| crystal | symmetry | method | remark | result | experimental value |
|---|---|---|---|---|---|
| CuCd3O4 | C2/m | r2SCAN+U | - | largest atomic magnetic moment 0.66 μB; saturation magnetic polarisation J_s 0.00 T; energetic preference for ferromagnetism over the lowest-lying alternative ordering -7 meV per magnetic atom | - |
| FeMoO3 | C2/m | r2SCAN+U | - | largest atomic magnetic moment 3.71 μB; saturation magnetic polarisation J_s 0.38 T; energetic preference for ferromagnetism over the lowest-lying alternative ordering -223.4 meV per magnetic atom | - |
| Ga3VO6 | R-3 | r2SCAN+U | - | largest atomic magnetic moment 1.49 μB; saturation magnetic polarisation J_s 0.00 T; energetic preference for ferromagnetism over the lowest-lying alternative ordering -18 meV per magnetic atom | - |
| BaMnCuAsTe | P4/nmm | r²SCAN | - | largest atomic magnetic moment 3.98 μB; saturation magnetic polarisation J_s 0.00 T; energetic preference for ferromagnetism over the lowest-lying alternative ordering -420 meV per magnetic atom | - |
| MnAs | P4/nmm | r²SCAN | - | largest atomic magnetic moment 3.63 μB; saturation magnetic polarisation J_s 0.00 T; Fermi-level spin polarization magnitude 0.00 %; energetic preference for ferromagnetism over the lowest-lying alternative ordering -99 meV per magnetic atom | MnAs (P63/mmc): ordered moment 2.7 μB (powder, for Mn, 293 K, form factor extrapolated to H = 0, neutron diffraction); MnAs (hexagonal, P63/mmc): saturation magnetisation 0.842 T |
| Mn2Hf3MoN3 | Cmme | r²SCAN | - | largest atomic magnetic moment 3.00 μB; saturation magnetic polarisation J_s 0.00 T; Fermi-level spin polarization magnitude 0.00 %; energetic preference for ferromagnetism over the lowest-lying alternative ordering -127 meV per magnetic atom | - |
| Ni2CuC2 | P-3m1 | r²SCAN | the magnetic order is undecided | largest atomic magnetic moment 0.79 μB; saturation magnetic polarisation J_s 0.00 T; Fermi-level spin polarization magnitude 0.00 %; energetic preference for ferromagnetism over the lowest-lying alternative ordering -1 meV per magnetic atom | - |
| La3Ga2P | Cmmm | SCAN | the magnetic order is undecided | largest atomic magnetic moment 0.07 μB; saturation magnetic polarisation J_s 0.03 T; Fermi-level spin polarization magnitude 34 % | - |
| LaMnAsTe | Pmmn | r2SCAN+rVV10 | - | largest atomic magnetic moment 4.05 μB; saturation magnetic polarisation J_s 0.00 T; energetic preference for ferromagnetism over the lowest-lying alternative ordering -347 meV per magnetic atom | - |
| α-MnSO4 | - | r2SCAN+U | - | largest atomic magnetic moment 4.24 μB; saturation magnetic polarisation J_s 0.00 T; energetic preference for ferromagnetism over the lowest-lying alternative ordering -5 meV per magnetic atom | ordered moment 4.8 μB (for Mn, at 4.2 K, by neutron diffraction, on a polycrystal) |
| Ba2C | C2/m | r²SCAN | - | largest atomic magnetic moment 0.46 μB; saturation magnetic polarisation J_s 0.00 T; Fermi-level spin polarization magnitude 0.00 %; energetic preference for ferromagnetism over the lowest-lying alternative ordering -12.1 meV per magnetic atom | - |
| CuAl2-type Fe2B | - | r²SCAN | - | largest atomic magnetic moment 2.45 μB; saturation magnetic polarisation J_s 1.97 T; Fermi-level spin polarization magnitude 58 %; energetic preference for ferromagnetism over the lowest-lying alternative ordering 164 meV per magnetic atom | ordered moment 1.9 μB (tetragonal CuAl2-type, for Fe), saturation magnetisation 1.596 T (tetragonal, 293 K) |
| AgTaSb2Te6 | P-1 | r2SCAN+rVV10 | - | largest atomic magnetic moment 0.31 μB; saturation magnetic polarisation J_s 0.00 T; Fermi-level spin polarization magnitude 0.00 % | - |
| Ni6Fe10O21 | P-3 | r2SCAN+U | - | largest atomic magnetic moment 3.94 μB; saturation magnetic polarisation J_s 0.00 T; energetic preference for ferromagnetism over the lowest-lying alternative ordering -181 meV per magnetic atom | - |
| FePtInO5 | P21 | r2SCAN+U | - | largest atomic magnetic moment 3.87 μB; saturation magnetic polarisation J_s 0.00 T; energetic preference for ferromagnetism over the lowest-lying alternative ordering -160 meV per magnetic atom | - |
| Ti2Fe2RhSn | P-3m1 | r²SCAN | the magnetic order is undecided | largest atomic magnetic moment 1.71 μB; saturation magnetic polarisation J_s 0.00 T; Fermi-level spin polarization magnitude 0.00 %; energetic preference for ferromagnetism over the lowest-lying alternative ordering -1 meV per magnetic atom | - |